First-principles data

| formula | space group | system | experiment | method | remark | lattice constant a [Å] | lattice constant c [Å] |
|---|---|---|---|---|---|---|---|
| LaGeI | P-3m1 | - | a = 4.272, c = 11.835 Å | r²SCAN | without dispersion, so weakly bound layers or chains may lie too far apart | 4.421 | 11.986 |
| boron-doped Al0.67Sc0.33N, hexagonal BN-like polymorph with planarity enforced, 8.33% cation-site doping | - | +1% biaxial strain relative to the wurtzite phase's (0001) plane, one Al28Sc16B4N48 SQS cell | - | r²SCAN | not checked against measurements | 3.280 | 4.571 |